When chalcopyrite copper indium selenide (I-42d) is calculated with r2SCAN, the incompressibility is 61 GPa. Measurements on CuInSe2 (I-42d) find a bulk modulus of 72 GPa (X-ray diffraction in a diamond anvil cell).

When monoclinic Ag2MgSiS3Se (Cm) is calculated with MACE-MPA-0 (machine-learned potential), the enthalpy of formation is -0.60 eV atom⁻¹.

When TiRhSn (P63/mmc) is calculated with HSE06, the calculated bandgap is 0.00 eV.

When orthorhombic Sr2Ni2Si5Ge (Amm2) is calculated with HSE06, the cell volume per atom is 17.2 A^3/atom.

We ran LDA on trigonal GaAl2P2Sb (P3m1) and found that its calculated lowest direct bandgap is 0.502 eV.

When 2H-tungsten(IV) selenide (under biaxial strain of +0.75% in the (0001) plane) is calculated with GFN1-xTB (tight binding), the ΔE vs. the undeformed cell is 1.335 meV atom⁻¹ and the average in-plane stress (tensile positive) is 1.473 GPa.

When tetragonal Ir2ZnAl (P4/mmm) is calculated with PET-OMat-S (machine-learned potential), the elastic stiffness coefficient c44 is 117.4 GPa, the Poisson's ratio (Hill) is 0.289, the speed of sound (longitudinal, polycrystalline) is 4.934 km s⁻¹, the polycrystalline shear wave velocity is 2.686 km s⁻¹ and the Debye temperature (elastic) is 371.7 K.

We ran LDA on tetragonal Sc2As (P4/nmm) and found that its cell volume per atom is 18.6 A^3/atom.

When In3Te4 (R-3m) (-1.5% uniaxial strain along [1-100]) is calculated with BEEF-vdW, the cell volume per atom is 33.4 A^3/atom.

We ran optB88-vdW on orthorhombic ScTaB2 (Amm2) and found that its DOS near E_F (about ±0.2 eV) is 0.460 states/eV per atom and its average Fermi velocity is 4.085 10⁵ m/s.

We ran PBEsol on cubic Rb2CsIrO6 (Fm-3m) (remark: doubtful: the cell is unstable against strain in DFT) and found that its elastic stiffness coefficient c11 is 87.09 GPa, its elastic stiffness coefficient c12 is 9.41 GPa and its elastic stiffness coefficient c44 is -18.40 GPa.

We ran PBEsol on monoclinic Ba2SmZrO6 (C2/m) and found that its cell volume per atom is 15.4 A^3/atom.